wurtzite CdTe (P6₃mc); DFT (PBE); mean atomic volume: 36.3 Å^3/atom; vs expt.: CdTe (F-43m): volume = 34.01 Å³/atom (diffraction)
I1 Te1, atomically thin sheet, biaxial strain ε_∥ = +0.75%; DFT (PBEsol); E_vac − E_CBM: 4.63 eV
Hf1 Nb1 Se4, atomically thin sheet, uniaxial strain ε_yy = +1%, y in-plane and ⊥ shortest lattice vector; DFT (PBEsol); vacuum work function: 5.02 eV
O6 Si2 Sn1 (C2); DFT (PBE); mean atomic volume: 14.9 Å^3/atom
Al1 In1 N3 Y1 (Imm2), pressurized to 4 GPa; r2SCAN meta-GGA; theoretical energy band gap: 1.98 eV
Bi1 Ca2 O6 Ta1 (P4/mmm); DFT-LDA (remark: without LO-TO splitting); highest-frequency Γ mode without LO–TO splitting: 831 cm⁻¹
As2 Cu3 I2 Ta1 (Cmm2), +1.5% (010) biaxial strain; DFT (PBE); electron effective mass m*: 1.27 m₀
Hg1 Mg1 Pb3 Te5 (R3m); DFT (PBE); cell parameter a: 4.509 Å; cell length c: 55.20 Å; ρ: 7.609 g/cm3; average nearest-neighbor distance: 3.143 Å; minimum first-shell distance around Pb: 3.236 Å; longest Pb–neighbour distance in the first coordination sphere: 3.302 Å
SnGeSi14 (P-42m); GFN1-xTB (tight binding); min. optical phonon freq. at Γ (imag. as negative): 68.38 cm⁻¹
Fe2 In1 O4 (R3̄m), without spin polarization; DFT (PBEsol); density of states within about 0.4 eV of the Fermi energy: 0.868 states/eV per atom
TiSiC2 (P3m1); DFT (PBEsol); harmonic average of the effective mass of holes over crystal directions: 0.330 m₀; polycrystalline shear modulus in the Voigt-Reuss-Hill approximation: 78.76 GPa; Hill Young's modulus E_H: 206.1 GPa; elastic stiffness coefficient c11: 343.2 GPa; elastic stiffness coefficient c12: 127.2 GPa
Cd6 S3 Se2 Te1 (P31m); DFT (PBE) (remark: without LO-TO splitting); highest-frequency Γ mode without LO–TO splitting: 248 cm⁻¹